Simulation summary

With LDA, we obtain for Pb3O4 (No. 55) (+3% strain applied along the [010] axis) a volume per atom of 16.0 Å³/atom. When unstrained Pb3O4 (P42/mbc) is measured, the volume is 18.20 Å³/atom (293 K, diffraction). Calculations on In4BAs4Sb (No. 160) with LDA yield a volume per atom of 26.0 Å³/atom. Calculations on InGa2Al3As6 (No. 156) with PET-OMat-S (machine-learned potential) yield a volume per atom of 24.6 Å³/atom. Calculations on Sr2NCl (No. 166) with PET-OMat-S+D3(BJ) (machine-learned potential) yield a volume per atom of 22.7 Å³/atom. As measured, it has a volume of 22.81 Å³/atom (diffraction). Calculations on Zn4Bi2IBr (No. 82) with LDA yield a volume per atom of 29.3 Å³/atom. With MACE-MPA-0 (machine-learned potential), we obtain for SrSnHgO2I2 (No. 8) a volume per atom of 27.0 Å³/atom. Calculations on Hf2Nb3Mo (Cmmm) with PBEsol yield a volume per atom of 18.4 Å³/atom. With PBEsol, we obtain for cotunnite-type PbBr2 (Pnma) a volume per atom of 29.8 Å³/atom. In the lab, PbBr2 (Pnma) shows a volume of 30.34 Å³/atom (diffraction).